Crystal, Space group, Case, Theory, Result, experimental value
Sr3Ti2ZrO9, P4/mmm, -, rigid-ion Morse (force field), Hill-averaged shear modulus G_H 101.4 GPa; modulus of elasticity (Hill average) 254.5 GPa; single-crystal elastic constant C11 313.6 GPa; single-crystal elastic constant C12 96.36 GPa; single-crystal elastic constant C13 105.4 GPa; single-crystal elastic constant C33 312.7 GPa, -
In2Ga4P3As3, No. 156, -, PET-OMat-S (machine-learned potential), Hill-averaged shear modulus G_H 33.86 GPa; modulus of elasticity (Hill average) 85.49 GPa; single-crystal elastic constant C11 104.6 GPa; single-crystal elastic constant C12 38.32 GPa; single-crystal elastic constant C13 30.53 GPa; single-crystal elastic constant C33 133.0 GPa, -
B1 LiCl, -, -, r²SCAN, Hill-averaged shear modulus G_H 24.08 GPa; modulus of elasticity (Hill average) 59.20 GPa; single-crystal elastic constant C11 64.60 GPa; single-crystal elastic constant C12 22.40 GPa; single-crystal elastic constant C44 26.29 GPa, "shear modulus 20.04 GPa (rock salt, 300 K, Hill average of measured single-crystal constants, ultrasonic pulse), Young's modulus 47.97 GPa (NaCl structure, polycrystal, 298 K, Voigt-Reuss-Hill average of single-crystal constants, from single-crystal elastic constants), C11 49.4 GPa (300 K), C12 22.8 GPa (rock-salt, single crystal, 298 K), C44 24.95 GPa (B1, single crystal, 298 K, adiabatic)"
CaGeMoO6, No. 149, cell parameters taken from SrGeMoO6, PET-MAD-S 1.6 (machine-learned potential), Hill-averaged shear modulus G_H 38.23 GPa; modulus of elasticity (Hill average) 99.52 GPa; single-crystal elastic constant C11 207.6 GPa; single-crystal elastic constant C12 102.3 GPa; single-crystal elastic constant C13 28.84 GPa; single-crystal elastic constant C33 99.95 GPa, -
Li2PbNAs, No. 123, -, PET-OMAD-S (machine-learned potential), Hill-averaged shear modulus G_H 27.10 GPa; modulus of elasticity (Hill average) 70.72 GPa; single-crystal elastic constant C11 98.67 GPa; single-crystal elastic constant C12 57.63 GPa; single-crystal elastic constant C13 25.86 GPa; single-crystal elastic constant C33 127.3 GPa, -
cadmium zinc oxide CdZnO2, No. 160, -, GGA-PBE, Hill-averaged shear modulus G_H 26.42 GPa; modulus of elasticity (Hill average) 74.09 GPa; single-crystal elastic constant C11 158.6 GPa; single-crystal elastic constant C12 97.77 GPa; single-crystal elastic constant C13 102.4 GPa; single-crystal elastic constant C33 229.9 GPa, -
calcite-type GaBO3, No. 167, -, GGA-PBEsol, Hill-averaged shear modulus G_H 107.2 GPa; modulus of elasticity (Hill average) 273.3 GPa; single-crystal elastic constant C11 427.6 GPa; single-crystal elastic constant C12 160.4 GPa; single-crystal elastic constant C13 108.7 GPa, -
Ta2Nb4Se15, Cm, -, SevenNet-l3i5 (machine-learned potential), Hill-averaged shear modulus G_H 17.32 GPa; modulus of elasticity (Hill average) 45.32 GPa; Poisson's ratio (Voigt–Reuss–Hill average) 0.308; longitudinal sound velocity v_l (polycrystalline) 3.350 km/s; shear sound speed (polycrystalline) 1.765 km/s; Debye temperature derived from elastic moduli 195.2 K, -
PtAu, R-3m, -, EAM (force field), Hill-averaged shear modulus G_H 33.97 GPa; modulus of elasticity (Hill average) 96.76 GPa; single-crystal elastic constant C11 253.6 GPa; single-crystal elastic constant C12 184.2 GPa; single-crystal elastic constant C13 189.9 GPa; single-crystal elastic constant C33 290.6 GPa, -
In3Al2BP6, No. 8, -, SevenNet-0 (machine-learned potential), Hill-averaged shear modulus G_H 26.53 GPa; modulus of elasticity (Hill average) 70.94 GPa; Poisson's ratio (Voigt–Reuss–Hill average) 0.337; Vickers hardness H_V from an empirical formula 4.006 GPa; longitudinal sound velocity v_l (polycrystalline) 5.308 km/s; shear sound speed (polycrystalline) 2.631 km/s, -
Ti-Ta-Al compound TiTaAl2, No. 123, -, PET-OMat-S (machine-learned potential), Hill-averaged shear modulus G_H 68.92 GPa; modulus of elasticity (Hill average) 175.5 GPa; single-crystal elastic constant C11 262.6 GPa; single-crystal elastic constant C12 42.13 GPa; single-crystal elastic constant C13 97.28 GPa; single-crystal elastic constant C33 167.9 GPa, -
Cs3AgO, P63/mmc, -, LDA, Hill-averaged shear modulus G_H 5.29 GPa; modulus of elasticity (Hill average) 14.03 GPa; single-crystal elastic constant C11 25.49 GPa; single-crystal elastic constant C12 8.87 GPa; single-crystal elastic constant C13 4.31 GPa, -
NbTiCr2N2, P4mm, -, PET-OMat-S (machine-learned potential), Hill-averaged shear modulus G_H 144.5 GPa; modulus of elasticity (Hill average) 365.4 GPa; single-crystal elastic constant C11 436.3 GPa; single-crystal elastic constant C12 183.0 GPa; single-crystal elastic constant C13 156.8 GPa; single-crystal elastic constant C33 459.9 GPa, -
yttrium cobalt sulfide YCoS3, No. 221, -, PET-OMat-S (machine-learned potential), Hill-averaged shear modulus G_H 9.06 GPa; modulus of elasticity (Hill average) 26.29 GPa; single-crystal elastic constant C11 111.8 GPa; single-crystal elastic constant C12 79.18 GPa; single-crystal elastic constant C44 5.99 GPa, -
cadmium zinc oxide CdZn4O5, No. 119, -, PET-OMat-S (machine-learned potential), Hill-averaged shear modulus G_H 35.34 GPa; modulus of elasticity (Hill average) 96.51 GPa; single-crystal elastic constant C11 183.5 GPa; single-crystal elastic constant C12 66.37 GPa; single-crystal elastic constant C13 107.0 GPa; single-crystal elastic constant C33 149.4 GPa, -
NaCl-type CdS, -, -, GGA-PBEsol, Hill-averaged shear modulus G_H 38.47 GPa; modulus of elasticity (Hill average) 100.2 GPa; E − E_WZ 84.09 meV/atom; Poisson's ratio (Voigt–Reuss–Hill average) 0.302; longitudinal sound velocity v_l (polycrystalline) 4.710 km/s; shear sound speed (polycrystalline) 2.511 km/s, "CdS (P63mc): shear modulus 15 GPa, Young's modulus 42 GPa; CdS (hexagonal, P63mc): Poisson's ratio 0.38 (polycrystal, 293 K); CdS (wurtzite, P63mc): longitudinal speed of sound 4.24 km/s, transverse speed of sound 1.84 km/s"